{"formula": "rock-salt HgTe", "sg": "Fm-3m, no. 225", "xc": "HSE06", "calculated energy band gap [eV]": 0.00, "experiment": "HgTe (zincblende, F-43m): band gap 0.0 eV (298 K, zero-gap, direct)"}
{"formula": "Ge5Pd2SiSr2", "sg": "Amm2, no. 38", "xc": "BLYP", "remark": "doubtful: it includes the strain energy of another functional's geometry", "ΔH_f [eV/atom]": -0.44}
{"formula": "CO2", "sg": "P42/mnm", "case": "started as P42/mnm", "xc": "RPA@r2SCAN", "ΔH_f [eV/atom]": -1.37}
{"formula": "H6MgPbSr", "sg": "P3m1, no. 156", "xc": "N12", "electron effective mass [m_e]": 0.27}
{"formula": "Ba2Pd3", "sg": "R-3m, no. 166", "xc": "MACE-MPA-0 (machine-learned potential)", "K_0 [GPa]": 37}
{"formula": "AgCu3V6", "sg": "Amm2, no. 38", "case": "ε_biax = -1% in the (100) plane", "xc": "r2SCAN", "longest Ag bond length in the first coordination shell [Å]": 3.038, "strain perpendicular to the (100) plane [%]": 0.775}
{"formula": "HfTiAu2", "sg": "C2/m", "case": "+2.4% uniaxial strain along [100]", "xc": "HSE06", "calculated energy band gap [eV]": 0.00}
{"formula": "C4H8N2O2Se", "sg": "P-1, no. 2", "case": "uniaxial [010] strain of -3%", "xc": "HSE06+D3", "remark": "doubtful: the differences between the cells may be largely numerical noise or rounding", "ΔE vs. the undeformed cell [meV/atom]": 0.321}
{"formula": "MgPt2Si2", "sg": "Cmcm, no. 63", "xc": "r2SCAN", "ΔH_f [eV/atom]": -0.72}
{"formula": "Rh4InAl3", "sg": "P4/mmm", "case": "-3% biaxial strain in the (001) plane", "xc": "r2SCAN", "mean atomic volume [A^3/atom]": 13.9}
{"formula": "Al7Co2Ni3Pt2", "sg": "P4/mmm, no. 123", "case": "ε_biax = -2% in the (001) plane", "xc": "PBEsol", "mean atomic volume [A^3/atom]": 12.2}
{"formula": "Ge3MoNb4", "sg": "I4/mcm, no. 140", "xc": "HSE06", "ΔH_f [eV/atom]": -0.55}
{"formula": "CuGa2PS2", "sg": "I-4m2, no. 119", "case": "uniaxial [001] strain of +1.5%", "xc": "r2SCAN", "electron effective mass [m_e]": 0.18}
{"formula": "AsGaPt5", "sg": "P4/mmm, no. 123", "xc": "OFR2", "mean density of states in a window of roughly ±0.2 eV centred on E_F [states/eV per atom]": 0.158}
{"formula": "Ba2NiPtZn6", "sg": "Fm-3m, no. 225", "xc": "PBEsol+DMFT", "largest screened d-shell local moment in the paramagnetic phase [Bohr magnetons]": 0.028, "largest instantaneous d-shell moment m_inst [Bohr magnetons]": 0.858, "ratio of the quasiparticle effective mass to the band mass": 1.018}
{"formula": "Au4Ba2CuGe3", "sg": "P-4m2, no. 115", "xc": "r2SCAN", "mean density of states in a window of roughly ±0.2 eV centred on E_F [states/eV per atom]": 0.391}
{"formula": "Au2CdSiS3Te", "sg": "Cm", "xc": "PET-MAD-S 1.6 (machine-learned potential)", "mean atomic volume [A^3/atom]": 23.9}
{"formula": "zinc-blende TeZn", "case": "applied [110]–[001] shear of +3.38%", "xc": "r2SCAN", "electron effective mass [m_e]": 0.11, "experiment": "unstrained TeZn (F-43m): electron mass 0.13 m_e"}
{"formula": "LuOF", "sg": "R-3m", "xc": "HSE06", "mean atomic volume [A^3/atom]": 12.5}
{"formula": "Ag2CdSe2SiTe2", "sg": "C2, no. 5", "xc": "HSE06", "lattice constant a [Å]": 13.74, "unit cell dimension b [Å]": 6.080, "c-axis length [Å]": 6.050, "density [g/cc]": 5.575, "mean NN distance [Å]": 2.497, "conventional unit cell angle β [°]": 115.0}
{"formula": "As7Ga6In", "sg": "R3m, no. 160", "case": "ε_biax = -1.6% in the (0001) plane", "xc": "r2SCAN", "calculated min. direct gap [eV]": 0.512}
{"formula": "cubic Bi2O7Sn2", "case": "ε_biax = -1% in the (110) plane", "xc": "PET-OMAD-S (machine-learned potential)", "mean atomic volume [A^3/atom]": 13.5}
{"formula": "Rb2CaMgSb2", "sg": "P-4m2", "case": "+1% uniaxial strain along [001], other dimensions held", "xc": "PBEsol+D3", "calculated min. direct gap [eV]": 1.136}
{"formula": "Zn8Se5STe2", "sg": "F222", "xc": "HSE06", "calculated energy band gap [eV]": 0.00}